Benchmark for LuAgSn (P63mc)

### Lattice constant a
| source | value | notes |
|---|---|---|
| lab | 4.635 Å | Guinier X-ray powder diffraction |
| r2SCAN | 4.655 Å | calculated |

### Lattice constant c
| source | value | notes |
|---|---|---|
| lab | 7.232 Å | Guinier X-ray powder diffraction |
| r2SCAN | 7.286 Å | calculated |